{"formula": "MnOSe", "sg": "Pnma, #62", "xc": "r2SCAN+rVV10 shifted to the HSE06 gap", "na(589 nm)": 4.17, "nb(589 nm)": 5.65, "real part of the refractive index for E ∥ c at 589 nm": 3.52}
{"formula": "InTiTaO6", "sg": "P-31c, #163", "xc": "DFT-r2SCAN", "⟨q_Bader⟩(In) [e]": 2.07, "⟨q_Bader⟩(Ti) [e]": 2.34, "⟨q_Bader⟩(Ta) [e]": 3.01, "⟨q_Bader⟩(O) [e]": -1.24}
{"formula": "ScNiGe", "sg": "Pnma", "xc": "DFT-r2SCAN", "ρλ product along the least favorable axis [×10⁻¹⁶ Ω m²]": 30.7}
{"formula": "C8H8N4S", "sg": "P-1, #2", "lab value": "volume = 10.16 Å³/atom (diffraction)", "xc": "r2SCAN+rVV10", "atomic volume [Å3/atom]": 10}
{"formula": "ScFeCoSi2", "sg": "I-4m2, #119", "xc": "DFT-r2SCAN", "11 component of the elastic stiffness tensor in Voigt notation [GPa]": 297, "12 component of the elastic stiffness tensor in Voigt notation [GPa]": 111, "13 component of the elastic stiffness tensor in Voigt notation [GPa]": 106, "33 component of the elastic stiffness tensor in Voigt notation [GPa]": 287, "44 component of the elastic stiffness tensor in Voigt notation [GPa]": 92.8, "66 component of the elastic stiffness tensor in Voigt notation [GPa]": 123}
{"formula": "ScPSe2S2", "sg": "P-1, #2", "xc": "r2SCAN+rVV10", "effective hole mass along a direction 2 degrees from the crystallographic b axis [m_0]": 0.69, "effective mass of holes in the [10−1] direction [m_0]": 2.3, "effective mass of holes at an angle of 15° to [101] [m_0]": 7.9}
{"formula": "AuCu3-type LuPd3", "xc": "DFT-r2SCAN", "optical dielectric constant (real part, 633 nm)": 13, "ε2 at 633 nm": 11}
{"formula": "ordered Ba0.5Sr0.5Si", "sg": "Pmc21, #26", "xc": "DFT-r2SCAN", "unscreened Drude plasma energy [eV]": 1.68, "lowest principal unscreened plasma frequency [eV]": 1.16, "lowest plasmon excitation energy [eV]": 11.17, "absorptance averaged over the solar spectrum in the opaque limit [%]": 61, "luminous transmittance T_lum for a 10 nm thin film [%]": 41, "width of the hyperbolic frequency range [eV]": 0.00}